Calculated properties

DFT (r2SCAN) predicts that rhombohedral Ga5PAs3Sb in R3m has a lowest ω_opt(Γ) (< 0 if imaginary) of 40.99 cm⁻¹.
DFT-PBEsol gives stishovite (silicon dioxide) in P4_2/mnm (remark: doubtful: it includes the strain energy of another functional's geometry) a heat of formation of -2.82 eV atom⁻¹. Measurements on it find a formation enthalpy of -874.4 kJ/mol, or -3.0207 eV/atom (stishovite, 298 K).
PET-OMAD-S (machine-learned potential) predicts that monoclinic IrPd2Ni5Si8 in Pm (-0.75% uniaxial strain along [100]) has a cell volume per atom of 12.8 A^3/atom.
DFT-PBE gives monoclinic GeSi5N8 in Pm (-1.2% biaxial strain in the (001) plane) a cell volume per atom of 10.8 A^3/atom.
DFT-PBE gives BiAlPAs in P3m1 (remark: without LO-TO splitting) an ω_max(Γ) of 431 cm⁻¹.
revPBE gives orthorhombic CuZnO2 in Ima2 a total magnetic moment per atom of 0.15 μB/atom.
DFT (LDA) predicts that TaVN2 in P-6m2 (+2% biaxial strain in the (0001) plane) has a calculated band gap Eg of 0.00 eV.
GFN1-xTB (tight binding) predicts that In4AsN3 in P-43m (+2.25% uniaxial strain along [111], other dimensions held) has a lowest ω_opt(Γ) (< 0 if imaginary) of 50.70 cm⁻¹.
DFT-PBEsol gives CoAl in P-6m2 a total magnetic moment per atom of 0.30 μB/atom.
rigid-ion Morse (force field) gives Zr2GeSiO8 in P-4m2 a cell volume per atom of 25.5 A^3/atom.
PET-MAD-S 1.6 (machine-learned potential) gives otavite (cadmium carbonate) a cell volume per atom of 11.5 A^3/atom. Experimentally, CdCO3 (R-3c) has a volume of 11.39 Å³/atom (diffraction).
DFT (r2SCAN) predicts that monoclinic Ga4Al4NP7 in Cm has a harmonic mean of the directional hole effective masses of 0.296 m0.